Task: estimate the r²SCAN result for Al₃Au₂IrTiHf₂ [Amm2, #38].
Answer: volume per atom 17.3 Å³ per atom

Task: estimate the r²SCAN result for In₂ZnMg₅ [I4/mmm, #139].
Answer: volume per atom 21.4 Å³ per atom

Task: estimate the r²SCAN result for VU₂S₆ [P2₁/c, #14].
Answer: volume per atom 20.5 Å³ per atom

Q: What does r2SCAN+rVV10 give for NiKPS₄ [P4₂/mnm, #136]?
A: The volume per atom is 25.6 Å³ per atom.

Q: What does r2SCAN+rVV10 give for C₂₂H₁₆N₂ [P1̄, #2]?
A: The volume per atom is 9.9 Å³ per atom.
As measured, it has a volume of 10.49 Å³/atom (173 K, diffraction).

Q: What does r2SCAN+rVV10 give for CaRbI₃ [Cmcm, #63]?
A: The volume per atom is 40.9 Å³ per atom.

Task: estimate the r²SCAN result for Ni3Pd3Pt2 [Immm].
Answer: volume per atom 13.6 Å³ per atom

Task: estimate the r²SCAN result for Cu₅Pd₄ [I4/mmm, #139].
Answer: volume per atom 13.1 Å³ per atom